| compound | space group | case | theory | remark | result | measured |
|---|---|---|---|---|---|---|
| Pb2CrMoO8 | I-4m2 | on the lattice of Ca2CrMoO8 | r2SCAN meta-GGA | doubtful | theoretical direct gap Eg,dir 1.079 eV | - |
| MnSnSe3 | R3 | - | MACE-MPA-0 (machine-learned potential) | - | lowest ω_opt(Γ) (< 0 if imaginary) 52.57 cm-1 | - |
| 2H-CuInO2 | P63/mmc | +1.2% biaxial strain in the (0001) plane | PET-OMAD-S+D3(BJ) (machine-learned potential) | - | atomic volume 14 Å³ per atom | unstrained CuInO2 (R-3m): volume 13.60 Å³/atom (diffraction) |
| PI3 | R-3 | at 2 GPa | rev-vdW-DF2 | - | hole effective mass (harmonic mean over directions) 0.670 m0 | - |
| GeSb2Te4 | - | 2D slab | RPBE | - | ionization potential 4.7 eV | - |
| Na4BrCl3 | Pm-3m | +1.5% biaxial strain in the (001) plane | DFT (PBEsol) | - | energy relative to the unstrained structure 1.256 meV/atom; average in-plane normal stress (+ tensile, − compressive) 0.809 GPa | - |
| Ba2ZrPbO6 | P4/mmm | - | DFT (PBEsol) | doubtful | hole effective mass (harmonic mean over directions) 0.852 m0 | - |
| LiI | Fm-3m | - | SevenNet-l3i5 (machine-learned potential) | - | atomic volume 27 Å³ per atom | volume 27.00 Å³/atom (diffraction) |
| Bi3SbSeTe5 | Cm | - | HSE06@PBE | - | theoretical direct gap Eg,dir 0.413 eV | - |
| InGaSe2 | R3m | - | PBE+D3(BJ) | - | hole effective mass (harmonic mean over directions) 0.120 m0; Hill-averaged shear modulus GH 17.29 GPa; isotropic Young's modulus in the Voigt–Reuss–Hill (VRH) scheme 43.18 GPa; elastic stiffness constant C11 75.03 GPa; elastic stiffness constant C12 21.72 GPa | - |
| WNbCSi | R3m | - | PW91 | doubtful: it includes the strain energy of another functional's geometry | formation energy from the elements -0.2 eV/atom | - |
| MoRu | P-6m2 | - | MACE-MPA-0 (machine-learned potential) | without LO-TO splitting | maximum zone-center phonon frequency (no LO-TO splitting) 119 cm-1 | - |
| RbC8 | P6/mmm | -2% uniaxial strain along [0001] | DFT-LDA | - | cell parameter a 4.936 Å; lattice constant c 5.399 Å; theoretical density 2.647 g/cm3; mean nearest-neighbour distance 1.606 Å; min. C–1NN distance 1.425 Å; longest C bond length in the first coordination shell 1.425 Å | - |
| MgGa2O4 | R3m | - | GFN1-xTB (tight binding) | - | bulk modulus 111 GPa | MgGa2O4 (spinel, Fd-3m): bulk modulus 192 GPa (single crystal, 298 K, derived from measured elastic stiffnesses) |
| Pd2Ge | P6_3/mmc | - | TPSS | - | theoretical bandgap energy 0.0 eV | - |
| InGa2AlP4 | Pm | +0.5% biaxial strain in the (010) plane | DFT (PBEsol) | - | energy relative to the unstrained structure 0.565 meV/atom; average in-plane normal stress (+ tensile, − compressive) 0.817 GPa | - |